1. Na₃InCl₆ (R3), Mg(Na) (site 3 of 3), 1-in-9 replacement: LDA computed widest gap near the Fermi level 2.179 eV, computed gap between filled and empty levels 0.044 eV
2. Zn6SeTe5 (Pm): HSE06 computed widest gap near the Fermi level 1.914 eV, computed gap between filled and empty levels 1.914 eV
3. Na2PtTe2 (Cmc21), neutral Te vacancy (7-fold site), 30-atom cell: HSE06 computed widest gap near the Fermi level 0.781 eV, computed gap between filled and empty levels 0.781 eV
4. MgZn2S3 (Cm): PBE0 computed widest gap near the Fermi level 4.372 eV, computed gap between filled and empty levels 4.372 eV
5. HfVSi₂O₇ (C2): HSE06 computed widest gap near the Fermi level 3.324 eV, computed gap between filled and empty levels 3.324 eV, largest spin moment on one atom 2.672 μB
6. InGa2P3 (P-4m2), neutral H interstitial, 24-atom cell: r²SCAN+D4 (remark: doubtful: a missing or small moment may come from starting with too little spin, or none) computed widest gap near the Fermi level 0.834 eV
7. Sn₃Si₅Ge₈ (I-4): HSE06 computed widest gap near the Fermi level 0.947 eV, computed gap between filled and empty levels 0.947 eV
8. RbLiCl₂ (Cmcm), Va(Rb)×, 48-site supercell: rev-vdW-DF2 (remark: doubtful: the moment doesn't fit the electron count, so bands are partly filled on this k-mesh) computed widest gap near the Fermi level 5.125 eV, computed gap between filled and empty levels 0.000 eV
9. SrTl2O2 (R-3m), Pb substituting for Tl, 1 in 14: LDA computed widest gap near the Fermi level 1.548 eV, computed gap between filled and empty levels 0.000 eV
10. α-cadmium diphosphide, Fe(Cd), with 12.5% iron: HSE06 computed widest gap near the Fermi level 1.822 eV, computed gap between filled and empty levels 1.822 eV, net spin moment of the cell 4 μB, largest spin moment on one atom 3.545 μB; vs experimental value: undoped CdP2 (P43212): band gap 2.06 eV (single crystal, 300 K)
11. low-pressure magnesium boron nitride, Ga(B), 1-in-8 replacement: DD-RSH-CAM computed widest gap near the Fermi level 3.326 eV, computed gap between filled and empty levels 3.326 eV
12. YSc₆GaN₈ (Pmm2), As(N) (site 4 of 8), 1-in-16 replacement: HSE06 computed widest gap near the Fermi level 0.614 eV, computed gap between filled and empty levels 0.614 eV
13. Ga2AlN3 (C2221), neutral Ga vacancy (site 1 of 2), 48-atom cell: HSE06 computed widest gap near the Fermi level 1.670 eV, computed gap between filled and empty levels 1.253 eV, net spin moment of the cell 3 μB, largest spin moment on one atom 0.559 μB; vs experimental value: Ga2AlN3 (alloy, P63mc): band gap 4.09 eV (film, photoluminescence peak)
14. gamma-tellurium dioxide (P2₁2₁2₁), P(O) (next to 1 Te), with 6.25% phosphorus: HSE06 (remark: doubtful) computed widest gap near the Fermi level 1.660 eV; vs experimental value: undoped TeO2 (P41212): optical gap 3.5 eV
15. copper(I) tetracyanoborate (CuBC₄N₄) (P-43m), Hf(Cu), 1-in-4 replacement: HSE06 computed widest gap near the Fermi level 2.553 eV, computed gap between filled and empty levels 0.314 eV, net spin moment of the cell 1 μB, largest spin moment on one atom 0.426 μB
16. Lu₂MoO₆ (I-42m), Zr(Lu), 1-in-8 replacement: HSE06 computed widest gap near the Fermi level 3.256 eV, computed gap between filled and empty levels 1.373 eV, net spin moment of the cell 1 μB, largest spin moment on one atom 0.492 μB
17. BaSrCdAs2 (Cmc21): r2SCAN computed widest gap near the Fermi level 0.968 eV, computed gap between filled and empty levels 0.968 eV
18. stishovite (silica) (P4₂/mnm), Na(Si), 1-in-16 replacement: MN15 computed widest gap near the Fermi level 7.418 eV, net spin moment of the cell 2.999 μB, largest spin moment on one atom 0.338 μB; vs experimental value: undoped SiO2 (P42/mnm): optical gap 8.75 eV (single crystal, 290 K, optical absorption threshold)
19. Na2MnTeO6 (R3), V substituting for Mn, 1 in 4: HSE12s (remark: doubtful) computed widest gap near the Fermi level 3.733 eV
20. Cs2PbSn2Te4 (C2/m), neutral Sn-on-Te antisite (5-fold site), 27-atom cell: HSE06 computed widest gap near the Fermi level 0.398 eV, computed gap between filled and empty levels 0.398 eV, net spin moment of the cell 2 μB, largest spin moment on one atom 0.534 μB
21. orthorhombic magnesium germanium nitride, Sn(Ge), 1-in-8 replacement: HSE06 computed widest gap near the Fermi level 3.837 eV, computed gap between filled and empty levels 3.837 eV; vs experimental value: MgGeN2 (Pna21): band gap 4.28 eV (film, optical transmittance)
22. TlCu₂InCl₆ (R-3), Cd(In), 1-in-4 replacement: PBEsol computed widest gap near the Fermi level 1.335 eV, computed gap between filled and empty levels 0.000 eV
23. RbInAs (C2/m), Ge substituting for In, 1 in 12: HSE06 computed widest gap near the Fermi level 0.434 eV, computed gap between filled and empty levels 0.000 eV
24. M-yttrium tantalate: HSE06 computed widest gap near the Fermi level 5.742 eV, computed gap between filled and empty levels 5.742 eV; vs experimental value: optical gap 5.0 eV (single crystal, absorption edge from Tauc plots of polarized transmittance)